1. Sc2In (space group P63/mmc): PBE unit cell dimension a 5.048 Å, length of lattice vector c 6.280 Å, theoretical density 4.905 g/cm3, average nearest-neighbor distance ⟨d<sub>NN</sub>⟩ 2.990 Å, average distance from Sc to its 11 nearest neighbors 3.226 Å [measured: a = 5.05, c = 6.3 Å (powder)]
2. Ti<sub>2</sub>TaNbRu<sub>4</sub> (space group P4/mmm), 1 + 1 superlattice: PBE electronic density of states near the Fermi level (within about 0.4 eV) 0.700 states/eV per atom
3. Ti<sub>2</sub>Ni<sub>2</sub>SiGe (space group R3m), 1 + 1 superlattice: PBEsol enthalpy of formation -0.78 eV per atom
4. Ge<sub>2</sub>P<sub>2</sub>Te, atomically thin sheet: PBE+D3(BJ) enthalpy of formation 0.19 eV per atom
5. Mn<sub>6</sub>InGaC<sub>2</sub> (space group R-3m), 2 + 2 superlattice: PBEsol volume 11.1 Å³/atom
6. FeCoPt<sub>2</sub>Pd<sub>2</sub>Ni<sub>2</sub> (space group Pmmm), 2 + 2 superlattice: PBE theoretical density 12.80 g/cm3, average nearest-neighbor distance ⟨d<sub>NN</sub>⟩ 2.647 Å, unit cell dimension a 3.655 Å, cell parameter along the b axis 3.832 Å, length of lattice vector c 15.46 Å, average distance from Fe to its 12 nearest neighbors 2.681 Å
7. FeRuCo2Ni2 (space group Pc), 2 + 2 superlattice: PBE magnetic moment 1.12 Bohr magnetons per atom
8. Cd2MnNiO4 (space group P3m1), 2 + 2 superlattice: optB88-vdW (remark: not the ground state; doubtful: it includes the strain energy of another functional's geometry) enthalpy of formation -1.16 eV per atom
9. ordered Al<sub>0.5</sub>Ga<sub>0.5</sub>Sb (space group P-4m2): PET-OMat-S (machine-learned potential) enthalpy of formation -0.14 eV per atom
10. monoclinic HfNbO₄ (hafnium niobium oxide) (space group P2₁): PBE volume 11.3 Å³/atom
11. InPN2, sheet, two layers, parallel, N over N: PBE+D3 (remark: doubtful) WF 4.16 eV
12. PdNiTe4 (space group P2/m): PBEsol volume 23.0 Å³/atom
13. Si<sub>4</sub>C<sub>2</sub>SnGe (space group Pm), 1 + 1 superlattice: HSE03 calculated energy band gap 0.64 eV
14. TaNbN2 (space group Imm2), 3 + 3 superlattice: LDA directionally averaged hole effective mass (harmonic mean) 0.186 mₑ
15. NbMoTiVSi<sub>4</sub> (space group Pmm2), 2 + 2 superlattice: PBE (remark: doubtful: it includes the strain energy of another functional's geometry) enthalpy of formation -0.32 eV per atom
16. PtPdTe2Se2 (space group P2/m), 1 + 1 superlattice: PBE calculated energy band gap 0.00 eV
17. Pd<sub>2</sub>Cu<sub>2</sub>InSnBi<sub>2</sub> (space group P3m1), 2 + 2 superlattice: PET-MAD-S 1.6 (machine-learned potential) enthalpy of formation -0.17 eV per atom
18. SrGaSi (space group Pmma), 1 + 1 superlattice: r2SCAN+rVV10 electronic density of states near the Fermi level (within about 0.4 eV) 0.405 states/eV per atom
19. InBN<sub>2</sub> (space group P3m1): PBEsol m<sub>e</sub>* 0.17 mₑ
20. indium monoselenide, atomically thin sheet, two layers, turned 180°, Se over Se: PBE+D3 electron affinity (EA) 4.59 eV
21. ordered Hf<sub>0.5</sub>Zr<sub>0.5</sub>S<sub>2</sub> (space group P-3m1), 4 + 4 superlattice: PBE+D3(BJ) theoretical density 5.085 g/cm3, average nearest-neighbor distance ⟨d<sub>NN</sub>⟩ 2.546 Å, unit cell dimension a 3.617 Å, length of lattice vector c 45.87 Å, average distance from Zr to its 6 nearest neighbors 2.553 Å, average distance from Hf to its 6 nearest neighbors 2.540 Å
22. SbAsFeGaO<sub>6</sub> (space group R3), 1 + 1 superlattice: PBE (remark: not the ground state; doubtful) m<sub>e</sub>* 1.60 mₑ
23. ordered In<sub>0.5</sub>Ga<sub>0.5</sub>S, atomically thin sheet, two layers, parallel, S over a hollow: r2SCAN+D3(BJ) (remark: doubtful) ionization potential 5.89 eV
24. niobium disulfide, atomically thin sheet, two layers, turned 180°, S over S: rev-vdW-DF2 WF 6.29 eV
25. Cs<sub>4</sub>LiAgBi<sub>2</sub> (space group Amm2), 2 + 2 superlattice: PBE average distance from Li to its 2 nearest neighbors 2.774 Å
26. ScSbTe3, sheet, two layers, turned 180°, Te over Te: r2SCAN+D3(BJ) (remark: doubtful) electron affinity (EA) 3.45 eV
27. lead(II) iodide, atomically thin sheet, two layers, parallel, I over Pb: r2SCAN+D3(BJ) electron affinity (EA) 3.71 eV
28. SrMgZnN<sub>2</sub> (space group P2/c), 2 + 2 superlattice: PBE enthalpy of formation -0.49 eV per atom
29. Fe4CoCuNi2 (space group P4/mmm), 1 + 1 superlattice: PBE calculated energy band gap 0.00 eV
30. tin dioxide, atomically thin sheet: HSEsol calculated energy band gap 4.18 eV
31. Al2Ga2P3N (space group Cm), 2 + 2 superlattice: PBE+D3(BJ) (remark: doubtful: it includes the strain energy of another functional's geometry) enthalpy of formation -0.46 eV per atom
32. In2SbAs (space group P3m1), 2 + 2 superlattice: SevenNet-0 (machine-learned potential) volume 33.0 Å³/atom